Computed values

powellite (CaMoO4), biaxial ε∥ = +1%, (001) plane by HSE → theoretical smallest direct gap 4.889 eV; vs measured: unstrained CaMoO4 (tetragonal scheelite, I41/a): band gap = 3.79 eV (powder, UV-vis diffuse reflectance)
Ba3HfZrTiO9 in P3m1 by HSE → theoretical smallest direct gap 4.364 eV